Simulation summary

[r2SCAN] cubic Fr2 I6 In1 Tl1 (space group No. 225), on the lattice of Fr2TlInBr6: average nearest-neighbour interatomic distance = 3.098 Å, mean radius of the first coordination shell around the iodine site = 2.816 Å
[r2SCAN] CdTe (space group R3m): mean atomic volume = 35.3 A^3/atom; vs observed: CdTe (F-43m): volume = 34.01 Å³/atom (diffraction)
[r2SCAN] TiNi6Si4 (space group P-6m2): density of states within about 0.4 eV of the Fermi energy = 0.505 states/eV per atom
[r2SCAN] α-PbO2-type titanium dioxide, -1.5% biaxial strain in the (001) plane, other dimensions held: theoretical E_g^dir = 3.107 eV; vs observed: unstrained TiO2 (anatase, I41/amd): smallest direct gap = 3.5 eV
[HSE06] cubic Au3 Hf1 S4 (space group No. 215): density of states within about 0.2 eV of the Fermi energy = 0.720 states/eV per atom
[PET-OMAD-S (machine-learned potential)] NaLiNb2S4 (space group P-3m1): mean atomic volume = 16.4 A^3/atom
[WC] orthorhombic Cd1 Mg2 Se2 Te1 (space group No. 36), -1% uniaxial strain along [100]: theoretical band gap = 1.82 eV
[r2SCAN] cubic F6 Nb1 Zr1 (space group No. 225), on the lattice of TiNbF6: minimum optical phonon frequency ω_min at the Γ point (imaginary modes negative) = -98.75 1/cm
[r2SCAN] orthorhombic Pt2 Ta1 (space group No. 63), +0.75% uniaxial strain along [100]: minimum optical phonon frequency ω_min at the Γ point (imaginary modes negative) = 49.92 1/cm
[HSE06] orthorhombic Ge1 Sn1 (space group No. 53), +2% uniaxial strain along [010] (remark: doubtful: the k-mesh, or the interpolation on it, may be too coarse): density of states within about 0.2 eV of the Fermi energy = 0.034 states/eV per atom
[r2SCAN] CdZn4O5 (space group R3m), +1% biaxial strain in the (0001) plane: theoretical band gap = 0.62 eV
[PBEsol] orthorhombic Al1 Lu1 Mg1 O4 (space group No. 74): static dielectric constant ε_0 = 12.6
[r2SCAN+rVV10] cubic Al1 Ir2 Mn1 (space group No. 225), on the lattice of MnCo2Al: net magnetic moment μ = 1.00 μB/atom
[mBEEF] rhombohedral Cd2 Ni3 Si1 (space group No. 166): density of states within about 0.2 eV of the Fermi energy = 0.391 states/eV per atom
[AM05] LiSr2PO (space group P4/mmm), on the lattice of LiSr2AsO (remark: doubtful: the gap is so narrow that the bands may be crossed or inverted): theoretical band gap = 0.10 eV
[PBEsol] rhombohedral Al2 B4 N5 Sb1 (space group No. 146): K_0 = 173 GPa
[r2SCAN+D3(BJ)] hexagonal platinum disulfide (PtS2) (space group No. 186), -0.8% biaxial strain in the (0001) plane: lattice parameter a = 3.509 Å, lattice parameter c = 10.71 Å, crystal density = 7.540 g/cm^3, average nearest-neighbour interatomic distance = 2.379 Å, smallest first-neighbour distance of sulfur = 2.378 Å, d_max from S to its first coordination shell = 2.381 Å; vs observed: unstrained PtS2 (hexagonal, P-3m1): density = 7.66 g/cm³ (powder)
[mBEEF] Hf3CO2 (space group Immm), +2% biaxial strain in the (001) plane, other dimensions held: theoretical band gap = 0.00 eV
[HSE06] cubic Ba1 Cr1 O6 Sr1 Ta1 (space group No. 216), at 6 GPa (remark: not the ground state): net magnetic moment μ = 0.30 μB/atom
[r2SCAN] ScCo2Sn (space group Fm-3m), -1.5% biaxial strain in the (001) plane: net magnetic moment μ = 0.28 μB/atom; vs observed: unstrained ScCo2Sn (Fm-3m): saturation moment per atom = 0.255 μB (at 4.2 or 5 K)
[SevenNet-0+D3(BJ) (machine-learned potential)] Li2YO6I (space group R-3), at 4 GPa: mean atomic volume = 11.3 A^3/atom
[B3PW91] trigonal Al2 Ga4 P5 Sb1 (space group No. 156): theoretical band gap = 0.92 eV
[PBEsol on HSE06 bands + SOC] antifluorite dicalcium silicide, +1.5% uniaxial strain along [001]: one-third of the trace of the electron mobility tensor at 300 K = 152.6 cm2/V·s, μ_e along the stress axis at 300 K = 138.7 cm2/V·s, mean transverse electron mobility (⊥ to the loading axis, 300 K) = 159.5 cm2/V·s
[PET-OMAD-S (machine-learned potential)] monoclinic Al3 As3 Ga2 Sb2 (space group No. 8), +1% biaxial strain in the (001) plane: mean atomic volume = 25.3 A^3/atom
[r2SCAN+SOC] rhombohedral N2 Ta1 Y1 (space group No. 166): density of states within about 0.2 eV of the Fermi energy = 0.320 states/eV per atom, average band velocity magnitude at E_F = 6.194 10⁵ m/s
[PBEsol] orthorhombic In1 S1 Te1 (space group No. 63), at 4.5 GPa: mean atomic volume = 23.6 A^3/atom
[r2SCAN] orthorhombic Au3 Mg5 (space group No. 65): ΔH_f = -0.51 eV per atom
[LDA] orthorhombic Al1 Cu1 Ni1 (space group No. 44), on the lattice of PtCuAl: density of states within about 0.2 eV of the Fermi energy = 0.483 states/eV per atom, average band velocity magnitude at E_F = 6.216 10⁵ m/s
[PBEsol] pyrite-type MgSe2: shear modulus (VRH average) = 30.19 GPa, Young's modulus E in the Hill approximation = 76.49 GPa, elastic modulus C11 = 97.68 GPa, elastic modulus C12 = 33.12 GPa, elastic modulus C44 = 28.87 GPa
[r2SCAN] trigonal Al3 Ir1 Mo3 Ru1 (space group No. 156): mean atomic volume = 15.6 A^3/atom
[GW (G₀W₀@HSE06)] wolframite-type scandium tantalate, -3% uniaxial strain along [010], other dimensions held: theoretical band gap = 6.54 eV
[r2SCAN+rVV10] Hg3Zn2Te5 (space group I-4m2): mean atomic volume = 32.0 A^3/atom